Computed values

[the study of a defect (r2SCAN, against HSE06's band edges)] AuScS2 (gold scandium sulfide) [R-3m, no. 166], P_S center: energy of formation of the defect with the Fermi energy at the gap centre, in the growth limit that favours it = 2.07 eV
[DFT-r2SCAN] K2AlF5 [Cmcm]: volume = 15.8 A^3/atom; vs measured: K2AlF5 (P4/mmm): volume 16.45 Å³/atom (diffraction)
[DFT-r2SCAN] Ta-Ru-Al compound TaRu4Al3 [P4/mmm, no. 123], (1 1 3)-oriented surface: γ_surf = 2.80 J m⁻²
[r2SCAN+U+rVV10] CuMgO4H4(1 0 0) slab [P-1, no. 2]: γ_surf = 0.50 J m⁻²
[HSEsol] BaCu2O4 (barium copper oxide) [Imma, no. 74]: computed electronic band gap = 2.93 eV
[DFT-r2SCAN] PbLaBiO6 [P312]: mass per unit volume = 7.68 g/cm^3, energy above the lowest-energy combination of other phases = 46 meV per atom, cohesion energy = 4.64 eV per atom
[DFT-r2SCAN] Zr8O2N7 [P-3m1, no. 164]: mass per unit volume = 6.92 g/cm^3, energy above the lowest-energy combination of other phases = 76 meV per atom, cohesion energy = 7.18 eV per atom, D(EF) = 0.32 per eV per atom
[DFT-r2SCAN] CaHf2Be3 [R-3m]: modulus of rigidity (G) = 28 GPa, Young's modulus E = 72 GPa
[r2SCAN+rVV10] tetragonal ZnP2: total magnetic moment per atom = 0.00 μ_B/atom
[DFT-r2SCAN] VMoO5 (vanadium molybdenum oxide) [Pnma, no. 62]: computed electronic band gap = 0.61 eV; vs measured: VMoO5 (P4/n): optical gap 0.9 eV (direct allowed extrapolation, lower of two edges, photoacoustic spectroscopy)
[DFT-HSE06] B8 BaO: ΔEf = -2.53 eV per atom; vs measured: BaO (Fm-3m): formation enthalpy -548 kJ/mol (298.15 K)
[DFT-PBEsol] Co-Pt compound CoPt4 [I4/mmm, no. 139]: modulus of rigidity (G) = 93 GPa, Young's modulus E = 250 GPa